DFT results

| Crystal | Symmetry | Case | Functional | Result | expt. |
|---|---|---|---|---|---|
| In$_{2}$PSb | P$\bar{4}$m2 | - | PET-MAD-S 1.6 (machine-learned potential) | shear modulus (Hill average) 24.39 GPa; Young's modulus (Hill average) 63.36 GPa; elastic constant C11 90.88 GPa; elastic constant C12 25.06 GPa; elastic constant C13 41.41 GPa; elastic constant C33 74.95 GPa | - |
| Al$_{2}$Ga$_{2}$P$_{2}$AsSb | P$\bar{4}$ | (2,2) superlattice | PET-OMat-S (machine-learned potential) | shear modulus (Hill average) 39.80 GPa; Young's modulus (Hill average) 99.04 GPa; Poisson's ratio (Hill average) 0.244; Vickers hardness (empirical estimate) 6.009 GPa; longitudinal speed of sound in a polycrystal 5.438 km/s; transverse speed of sound in a polycrystal 3.163 km/s | - |
| ordered Zn0.5Cd0.5TiCSe | Pmm2, no. 25 | 1:1 superlattice | PET-MAD-S 1.6 (machine-learned potential) | shear modulus (Hill average) 24.47 GPa; Young's modulus (Hill average) 67.14 GPa | - |
| zinc-blende GaSb | F-43m | - | DFT (PBEsol) | shear modulus (Hill average) 30.53 GPa; Young's modulus (Hill average) 76.24 GPa; elastic constant C11 79.60 GPa; elastic constant C12 36.02 GPa; elastic constant C44 38.27 GPa; Poisson's ratio (Hill average) 0.249 | shear modulus 34.2 GPa (isotropic average of measured elastic constants), Young's modulus 76 GPa (cubic, 298 K), C11 88.3 GPa, C12 40.23 GPa (single crystal, 300 K), C44 43.3 GPa (cubic, 298 K), Poisson's ratio 0.3 (sphalerite) |
| Sb$_{2}$STeI$_{2}$ | Pmn2$_{1}$ | - | PET-MAD-S 1.6+D3(BJ) (machine-learned potential) | shear modulus (Hill average) 9.91 GPa; Young's modulus (Hill average) 25.53 GPa; highest zone-centre vibration of the computed cell 320.4 cm⁻¹; Poisson's ratio (Hill average) 0.287 | - |
| NbMoCr2Al2C2 | P3m1 | 1 + 1 superlattice | PET-OMat-S (machine-learned potential) | shear modulus (Hill average) 105.8 GPa; Young's modulus (Hill average) 261.9 GPa; highest zone-centre vibration of the computed cell 634.1 cm⁻¹; Poisson's ratio (Hill average) 0.238; longitudinal speed of sound in a polycrystal 7.131 km/s; transverse speed of sound in a polycrystal 4.180 km/s | - |
| HfTiTa$_{2}$Nb$_{2}$C$_{6}$ | P3m1 | (1,1) superlattice | PET-OMat-S (machine-learned potential) | shear modulus (Hill average) 178.8 GPa; Young's modulus (Hill average) 440.8 GPa; elastic constant C11 506.0 GPa; elastic constant C12 149.2 GPa; elastic constant C13 172.1 GPa; elastic constant C33 473.1 GPa | - |
| Cd$_{2}$PCl | P3m1 | - | PET-MAD-S 1.6 (machine-learned potential) | shear modulus (Hill average) 8.38 GPa; Young's modulus (Hill average) 23.21 GPa; elastic constant C11 68.09 GPa; elastic constant C12 42.62 GPa; elastic constant C13 16.36 GPa; elastic constant C33 38.98 GPa | - |
| Ga$_{6}$P$_{5}$As | Cm | - | MACE-MPA-0+D3(BJ) (machine-learned potential) | shear modulus (Hill average) 41.29 GPa; Young's modulus (Hill average) 106.4 GPa; highest zone-centre vibration of the computed cell 373.1 cm⁻¹; Poisson's ratio (Hill average) 0.289; Vickers hardness (empirical estimate) 6.234 GPa; longitudinal speed of sound in a polycrystal 5.659 km/s | - |
| AlGaP2 | P-4m2 | 1 + 1 superlattice | GFN1-xTB (tight binding) | shear modulus (Hill average) 38.17 GPa; Young's modulus (Hill average) 96.79 GPa; Poisson's ratio (Hill average) 0.268; Vickers hardness (empirical estimate) 5.764 GPa; longitudinal speed of sound in a polycrystal 6.329 km/s; transverse speed of sound in a polycrystal 3.564 km/s | - |
| ZrNbCN | Pmm2 | (2,2) superlattice | PET-OMat-S (machine-learned potential) | shear modulus (Hill average) 158.9 GPa; Young's modulus (Hill average) 392.6 GPa | - |
| Al$_{3}$AsSb$_{2}$ | P3m1 | - | PET-OMat-S (machine-learned potential) | shear modulus (Hill average) 30.72 GPa; Young's modulus (Hill average) 77.18 GPa; elastic constant C11 98.00 GPa; elastic constant C12 32.60 GPa; elastic constant C13 26.02 GPa; elastic constant C33 109.9 GPa | - |
| Nb$_{4}$CN$_{2}$ | I$\bar{4}$m2 | - | PET-OMat-S (machine-learned potential) | shear modulus (Hill average) 132.6 GPa; Young's modulus (Hill average) 337.9 GPa; elastic constant C11 533.2 GPa; elastic constant C12 105.5 GPa; elastic constant C13 124.2 GPa; elastic constant C33 469.2 GPa | - |
| Ge4S2TeSe | Pm | 1 + 1 superlattice | DFT-LDA | shear modulus (Hill average) 23.17 GPa; Young's modulus (Hill average) 57.98 GPa; highest zone-centre vibration of the computed cell 302.9 cm⁻¹; Poisson's ratio (Hill average) 0.251 | - |
| NbSiC2 | P63mc | - | PET-OMAD-S (machine-learned potential) | shear modulus (Hill average) 76.50 GPa; Young's modulus (Hill average) 202.8 GPa; elastic constant C11 327.3 GPa; elastic constant C12 116.3 GPa; elastic constant C13 118.0 GPa; elastic constant C33 392.9 GPa | - |
| TiNbCN | P3m1 | - | PET-OMAD-S (machine-learned potential) | shear modulus (Hill average) 134.7 GPa; Young's modulus (Hill average) 345.2 GPa; elastic constant C11 492.2 GPa; elastic constant C12 173.1 GPa; elastic constant C13 124.1 GPa; elastic constant C33 539.8 GPa | TiNbCN (alloy, Fm-3m): Young's modulus 460 GPa (sound velocity) |
| TiTaRu$_{2}$ | P4/mmm | - | MACE-MPA-0 (machine-learned potential) | shear modulus (Hill average) 58.77 GPa; Young's modulus (Hill average) 162.2 GPa; elastic constant C11 324.5 GPa; elastic constant C12 159.6 GPa; elastic constant C13 203.1 GPa; elastic constant C33 249.3 GPa | - |
| SrH$_{2}$ | Fm$\bar{3}$m | - | DFT (PBE) | shear modulus (Hill average) 25.82 GPa; Young's modulus (Hill average) 62.37 GPa; elastic constant C11 70.69 GPa; elastic constant C12 17.99 GPa; elastic constant C44 25.48 GPa; Poisson's ratio (Hill average) 0.208 | - |
| Ni$_{4}$Si$_{3}$Ge | Pm | - | SevenNet-l3i5 (machine-learned potential) | shear modulus (Hill average) 50.57 GPa; Young's modulus (Hill average) 138.3 GPa | - |
| Al$_{2}$SbAs | P$\bar{4}$m2 | (1,1) superlattice | PET-OMAD-S (machine-learned potential) | shear modulus (Hill average) 32.60 GPa; Young's modulus (Hill average) 82.31 GPa | - |
| Zr2TaNbN4 | Cm | 1 + 1 superlattice | PET-OMAD-S (machine-learned potential) | shear modulus (Hill average) 149.4 GPa; Young's modulus (Hill average) 377.4 GPa; highest zone-centre vibration of the computed cell 653.4 cm⁻¹; Poisson's ratio (Hill average) 0.264; longitudinal speed of sound in a polycrystal 6.945 km/s; transverse speed of sound in a polycrystal 3.936 km/s | - |
| AlInB$_{2}$Sb$_{4}$ | P$\bar{4}$m2 | (1,1) superlattice | PET-MAD-S 1.6 (machine-learned potential) | shear modulus (Hill average) 36.72 GPa; Young's modulus (Hill average) 92.88 GPa; elastic constant C11 109.2 GPa; elastic constant C12 33.19 GPa; elastic constant C13 47.74 GPa; elastic constant C33 119.6 GPa | - |
| HfZrTi2Nb2N6 | P3m1 | 1 + 1 superlattice | PET-OMAD-S (machine-learned potential) | shear modulus (Hill average) 138.4 GPa; Young's modulus (Hill average) 354.7 GPa; elastic constant C11 437.2 GPa; elastic constant C12 150.5 GPa; elastic constant C13 217.9 GPa; elastic constant C33 390.2 GPa | - |
| HfNbN2 | P-6m2 | - | PET-OMat-S (machine-learned potential) | shear modulus (Hill average) 149.6 GPa; Young's modulus (Hill average) 382.5 GPa; elastic constant C11 516.7 GPa; elastic constant C12 182.8 GPa; elastic constant C13 166.1 GPa; elastic constant C33 529.6 GPa | - |